| crystal | space group | system | method | remark | result | lab value |
|---|---|---|---|---|---|---|
| MgAu3B | Amm2 | - | r²SCAN | - | atomic volume 17 Å³/atom | - |
| RbK2H2F | I4/mmm, #139 | +0.75% biaxial strain in the (001) plane | GGA-PBEsol | - | atomic volume 22 Å³/atom | - |
| Sr5MgO6 | C2/m, #12 | +1% biaxial strain in the (100) plane | r²SCAN | without LO-TO splitting | highest-frequency Γ mode without LO–TO splitting 458 cm^-1 | - |
| Ga2Se2Te | I41md, #109 | - | LDA | without LO-TO splitting | highest-frequency Γ mode without LO–TO splitting 291 cm^-1 | - |
| L10 AuCu | - | -2.4% uniaxial strain along [001] | HSE12 | without LO-TO splitting | highest-frequency Γ mode without LO–TO splitting 189 cm^-1 | - |
| HfAu4Zn3 | P4/mmm, #123 | - | GGA-PBEsol | - | N(E) within ~0.2 eV of EF 0.422 states/eV per atom | - |
| SnSi4O9 | C2, #5 | - | DD-RSH-CAM | - | calculated electronic band gap 6.0 eV | - |
| B8 barium oxide | - | -3% biaxial strain in the (11-20) plane | r²SCAN | - | atomic volume 20 Å³/atom | - |
| Cd5HgS6 | P31m, #157 | - | SOGGA11-X | - | calculated min. direct gap 3.667 eV | - |
| YMn2SnSi | Cmcm, #63 | - | r2SCAN+rVV10 | - | total magnetic moment per atom 1.4 Bohr magnetons per atom | - |
| Sc6Al2O | Fm-3m, #225 | - | HSE03 | - | min. optical phonon freq. at Γ (imag. as negative) 102.3 cm^-1 | - |
| MoPt4 | I4/m, #87 | +0.5% biaxial strain in the (001) plane | mBEEF | - | N(E) within ~0.2 eV of EF 0.878 states/eV per atom; strain energy Es 0.852 meV/atom; direction-averaged in-plane stress σip (positive for tension) 2.013 GPa | - |
| Li4HF3 | Pm-3m, #221 | +0.75% shear strain between [110] and [001] | HSE | - | calculated min. direct gap 8.599 eV; strain energy Es 0.087 meV/atom; shear stress component 0.463 GPa | - |
| Mg2Ta2Ti | I4/mmm | - | HSE | - | atomic volume 19 Å³/atom | - |
| BaAuZnIn | R3m | - | r²SCAN | - | min. optical phonon freq. at Γ (imag. as negative) 60.67 cm^-1 | - |
| SnPbSeTe | Pmm2 | - | r²SCAN | doubtful: so small a gap may close between the k-points | calculated electronic band gap 0.1 eV | - |
| MgTiIrPt | I-4m2, #119 | - | OFR2 | - | atomic volume 15 Å³/atom | - |
| BaGaAs | P3m1 | - | r²SCAN | - | ΘD (elastic) 221.4 K | - |
| zirconium trisulfide | P21/m, #11 | -1% uniaxial strain along [100] | rVV10 | - | strain energy Es 0.746 meV/atom; uniaxial tensile stress (negative in compression) -1.039 GPa | - |
| pilsenite (Bi4Te3) | - | at 1.5 GPa | LDA | - | atomic volume 32 Å³/atom | Bi4Te3 (R-3m) at ambient pressure: volume 34.22 Å³/atom (diffraction) |
| Ti3Co2Ir3 | P-62m, #189 | -1.2% uniaxial strain along [0001] | CHGNet 0.3.0 (machine-learned potential) | without LO-TO splitting | highest-frequency Γ mode without LO–TO splitting 229 cm^-1 | - |
| SrRh2SiAs | I4mm, #107 | - | GGA-PBEsol | without LO-TO splitting | highest-frequency Γ mode without LO–TO splitting 340 cm^-1 | - |
| AgIn2PSe2 | I-4m2 | +1% biaxial strain in the (001) plane | HSE | - | out-of-plane strain ε⊥ for the (001) orientation -1.252 % | - |
| SrPdGa | P-6m2, #187 | - | r²SCAN | - | formation energy per atom -0.7 eV per atom | - |
| Ti2Mo | Fmmm, #69 | - | HISS | - | calculated electronic band gap 0.0 eV | - |
| MgGa2HfO6 | R3 | - | AK13 | - | mean electronic dielectric constant ε∞ 3.705; isotropically averaged refractive index n(λ → ∞) 1.925; signed birefringence (nε − nω) -0.044 | - |
| PtSnSeS2 | C2/m | -0.75% biaxial strain in the (010) plane | rVV10 | without LO-TO splitting | highest-frequency Γ mode without LO–TO splitting 348 cm^-1 | - |
| In4GaP4As | I-4m2, #119 | - | HSE | - | calculated min. direct gap 1.232 eV | - |
| CsVOCl4 | C2, #5 | - | PET-OMAD-S (machine-learned potential) | - | B0 8 GPa | - |
| Hg3Sb2BrCl | P1 | - | HSE06+D3(BJ) | - | directionally averaged hole effective mass (harmonic mean) 0.156 mₑ | - |
| ZrTa2W3 | P4/mmm, #123 | - | GGA-PBEsol | - | formation energy per atom 0.0 eV per atom | - |
| NbCu2 | P6/mmm, #191 | on the lattice of NbAu2 | MS-PBEl | - | N(E) within ~0.2 eV of EF 0.383 states/eV per atom; ⟨vF⟩ 4.217 10⁵ m/s | - |